Simulation summary

1. wurtzite InN [P6<sub>3</sub>mc], (0001) plane strained biaxially by -0.75%: GFN1-xTB (tight binding) volume 17 Å³ per atom [measured: unstrained InN (P63mc): volume 15.39 Å³/atom (diffraction)]
2. hcp Cd [P6<sub>3</sub>/mmc], at 6 GPa: PBEsol volume 19 Å³ per atom [measured: Cd (P63/mmc) at ambient pressure: volume 21.59 Å³/atom (diffraction)]
3. SnMgO<sub>3</sub> [R32], uniaxial strain ∥ [11-20]: -1.2%: LDA volume 11 Å³ per atom
4. TaFeBa<sub>2</sub>O<sub>6</sub> [P4/mmm], (001) plane strained biaxially by +3%: PET-OMat-S (machine-learned potential) (remark: not the ground state) volume 14 Å³ per atom
5. Ga2BP3 [Imm2], -1.5% biaxial strain in the (001) plane: MACE-MPA-0 (machine-learned potential) volume 17 Å³ per atom
6. AgFeH4 [Cmmm, orthorhombic]: rev-vdW-DF2 volume 8 Å³ per atom
7. alpha-Fe: r2SCAN volume 12 Å³ per atom [measured: volume 11.77 Å³/atom (300 K, diffraction)]
8. V<sub>2</sub>ZrHfSi<sub>4</sub> [Pm]: PBEsol volume 15 Å³ per atom